Computed values

formula, symmetry, system, method, remark, result, experimental value
rocksalt CdO, -, uniaxial strain ∥ [111]: +0.8%, PET-MAD-S 1.6 (machine-learned potential), -, atomic volume 13.0 Å3/atom, unstrained CdO (Fm-3m): volume 12.95 Å³/atom (diffraction)
delta′-NbN, P63/mmc, -2% biaxial strain in the (0001) plane, PET-MAD-S 1.6 (machine-learned potential), -, lowest zone-center optical phonon frequency (negative if imaginary) 191.7 1/cm, -
IrO2, P42/mnm, at 3 GPa, DFT-LDA, -, atomic volume 10.1 Å3/atom, IrO2 (P42/mnm) at ambient pressure: volume 10.68 Å³/atom (diffraction)
A7 Sb, -, "biaxial ε∥ = +2%, (10-10) plane", GGA-PBEsol, -, length of lattice vector c 11.29 Å; ρ_calc 6.618 g/cm^3; average nearest-neighbor distance ⟨dNN⟩ 2.910 Å; minimum distance from Sb to its nearest neighbors 2.910 Å; largest Sb–ligand distance in the first coordination shell 3.361 Å; ε⊥ (normal to the (10-10) plane) -1.497 %, "unstrained Sb (antimony, A7 (arsenic type), R-3m): density 6.7 g/cm³; unstrained Sb (trigonal, R-3m): a = 4.307, c = 11.273 Å"
Cd2SeS, Cm, -, GGA-PBE, -, atomic volume 28.1 Å3/atom, -
NbW3, Fm-3m, -, PET-OMAD-S (machine-learned potential), -, atomic volume 16.1 Å3/atom, -
NbMoN2, Imm2, -, PET-MAD-S 1.6 (machine-learned potential), -, Hill shear modulus 146.9 GPa; Hill-averaged Young's modulus 364.1 GPa; Poisson's ratio (Hill) 0.239; polycrystalline P-wave velocity 7.049 km/s; transverse sound velocity vt of the polycrystalline aggregate 4.127 km/s; elastic Debye temperature θD 623.4 K, -
CaBe2P2, P-3m1, -, r²SCAN, -, heat of formation -0.86 eV atom⁻¹, -
CaNi2Si2, I4/mmm, -, MS2, -, DOS within ~0.2 eV of EF 0.562 states/eV per atom, -
NiAs-type PtSn, P6_3/mmc, -, r²SCAN, -, basal-plane resistivity due to electron-phonon scattering at 300 K 6.167 μΩ·cm; phonon-limited electrical resistivity ρc at 300 K 14.05 μΩ·cm; electron-phonon interaction constant lambda 0.365; electron mean free path at 300 K 14.42 nm, -
hcp Y, P6_3/mmc, -, GGA-PBE, -, in-plane ρλ product 15.18 10⁻¹⁶ Ω m²; c-axis resistivity scaling figure of merit (ρ0λ) 6.386 10⁻¹⁶ Ω m², -
NaGe3, Pm-3m, -, r²SCAN, -, atomic volume 19.1 Å3/atom, -
full-Heusler ZrNi2Ga, -, -, DFT-LDA, -, atomic volume 13.3 Å3/atom, volume 14.21 Å³/atom (diffraction)
MoAl2, P6/mmm, -, GGA-PBEsol, -, lowest zone-center optical phonon frequency (negative if imaginary) -54.15 1/cm, -
LaB6, Pm-3m, under an applied pressure of 2.5 GPa, WC, -, theoretical band gap 0.00 eV, -
Na2BrF, P4/mmm, -, GGA-PBEsol, -, atomic volume 20.6 Å3/atom, -
MoSi2-type OsAl2, -, "biaxial ε∥ = +1%, (110) plane", SevenNet-l3i5 (machine-learned potential), -, total energy per atom referenced to zero strain 2.511 meV/atom; average of the two in-plane principal stresses (tension taken as positive) 2.792 GPa, -
ScAlN2, P4/mmm, uniaxial strain ∥ [110]: +3.6%, GGA-PBEsol, -, theoretical smallest valence-to-conduction band gap at the same k-point 0.599 eV, -
Hf3TiH8, I4/mmm, -, GGA-PBEsol, -, atomic volume 8.1 Å3/atom, -
rhombohedral ScCuO2, -, under an applied pressure of 2.5 GPa, rigid-ion Morse (force field), -, atomic volume 12.5 Å3/atom, ScCuO2 (R-3m) at ambient pressure: volume 12.75 Å³/atom (diffraction)
rocksalt NaI, -, -, DFT-LDA, without LO-TO splitting, ω_max(Γ) 131 1/cm, "NaI (Fm-3m): highest zone-centre phonon 115 cm⁻¹ (film, far-infrared transmission)"
zinc-blende ZnS, F-43m, "+2.4% biaxial strain in the (001) plane, other dimensions held", GGA-PBEsol, -, average nearest-neighbor distance ⟨dNN⟩ 2.354 Å; minimum distance from S to its nearest neighbors 2.354 Å; largest S–ligand distance in the first coordination shell 2.354 Å, -
VMoCSi, P3m1, -, r²SCAN, -, atomic volume 11.9 Å3/atom, -
HfTi2C2N, P-3m1, -, GGA-PBEsol, -, K0 267 GPa, -
Zr2HfCN2, I4/mmm, -, GGA-PBEsol, -, theoretical band gap 0.00 eV, -
TaNbSi2, P-6m2, -, r²SCAN, -, ρ_calc 6.606 g/cm^3; average nearest-neighbor distance ⟨dNN⟩ 2.489 Å; unit-cell parameter a 4.387 Å; length of lattice vector c 4.977 Å; average Si-site bond length (5 nearest neighbors) 2.515 Å, -
rocksalt NbC, -, "biaxial ε∥ = -1.6%, (001) plane", PET-OMat-S (machine-learned potential), -, atomic volume 11.2 Å3/atom, unstrained NbC (Fm-3m): volume 11.16 Å³/atom (diffraction)
scheelite-type SrMoO4, I41/a, -, GGA-PBEsol, -, mh* (harmonic average over directions) 2.441 mₑ; Hill shear modulus 33.64 GPa; Hill-averaged Young's modulus 87.31 GPa; elastic constant C11 120.1 GPa; elastic constant C12 61.82 GPa, "shear modulus 33.4 GPa (Hill average from single-crystal elastic constants, ultrasonic pulse), Young's modulus 87 GPa, C11 119 GPa (tetragonal, single crystal, 298 K), C12 62 GPa (ultrasound velocities)"
wurtzite BeO, P63mc, at 20 GPa, GGA-PBEsol, -, unit-cell parameter a 2.625 Å; length of lattice vector c 4.263 Å; ρ_calc 3.266 g/cm^3; average nearest-neighbor distance ⟨dNN⟩ 1.603 Å; minimum distance from Be to its nearest neighbors 1.603 Å; largest Be–ligand distance in the first coordination shell 1.609 Å, "BeO (hexagonal, P63mc) at ambient pressure: a = 2.699, c = 4.401 Å; BeO (α, P63mc) at ambient pressure: density 3.01 g/cm³"
4H hexagonal Ag, -, "biaxial ε∥ = -4.5%, (0001) plane", DFT-LDA, doubtful, total energy per atom referenced to zero strain 67.15 meV/atom, -
Zr3NbN4, Pm-3m, on the lattice of Ti3NbN4, GGA-PBEsol, -, average nearest-neighbor distance ⟨dNN⟩ 2.128 Å; average Zr-site bond length (6 nearest neighbors) 2.128 Å, -
InScN2, P-4m2, -, MS2, -, atomic volume 15.0 Å3/atom, -